DFT results

* α-Sr2VO4 (I4/mmm): GGA-PBE N(E) within ~0.2 eV of EF 0.318 states/eV per atom, degree of spin polarisation around EF 82.69 %, maximum local spin moment 0.605 μB
* Al2Ga2SbAs3 (Cmm2, No. 35): GGA-PBE crystal density 4.434 g/cm^3, average distance from each atom to its closest neighbor 2.524 Å, a-axis length 8.296 Å, b-axis length 8.312 Å, length of lattice vector c 5.865 Å, mean nearest-neighbour (NN) distance of aluminum for a coordination number of 4 2.536 Å
* SnGeS2(010) surface (Cm, No. 8), 5.9 Å film: SevenNet-l3i5 (machine-learned potential) specific surface energy 0.27 J/m^2
* Ba2TiNbS6 (P-3m1, No. 164): MACE-MPA-0 (machine-learned potential) atomic volume 23.7 Å³ per atom
* TiNbC2 (R-3m, No. 166), substitutional Mo impurity at the Nb site, 1 in 7: GGA-PBEsol a-axis length 3.086 Å, length of lattice vector c 15.12 Å, ⟨d⟩ from the doped site to its 6 NNs 2.187 Å, relative change in volume per atom -0.690 %
* Nb4CP3 (P3m1, No. 156): LDA N(E) within ~0.4 eV of EF 0.452 states/eV per atom
* diarsenic triselenide (C2/m, No. 12): PET-OMAD-S (machine-learned potential) (remark: doubtful: it includes the strain energy of another functional's geometry) formation enthalpy -0.13 eV atom⁻¹; vs experiment: As2Se3 (phase not stated): formation enthalpy = -102.51 kJ/mol (single crystal, 298.15 K)
* Ni4GeSi3 (Pm), neutral Si-on-Ge antisite, 32-atom cell, from the pure elements: GGA-PBE E_form -0.44 eV
* MgZnO2(101) surface (I4_1/amd, No. 141), 7.7 Å film: PBE0@PBE ionization potential 7.24 eV
* BaLaAuSi3 (Amm2, No. 38), substitutional Bi impurity at the Si site (site 1 of 6), 1 in 12: r²SCAN ΔE_sub 0.14 eV
* Cd2SeTe (R3m, No. 160), substitutional Al impurity at the Cd site (next to 3 Se and 1 Te), 1 in 14: GGA-PBE a-axis length 4.536 Å, length of lattice vector c 22.10 Å, ⟨d⟩ from the doped site to its 4 NNs 2.543 Å, relative change in volume per atom -0.309 %
* Au (Fm-3m), (110) surface, 13.0 Å film: GGA-PBE computed bandgap energy 0.00 eV; vs experiment: bulk Au (Fm-3m): band gap = 0 eV (a metal, no gap)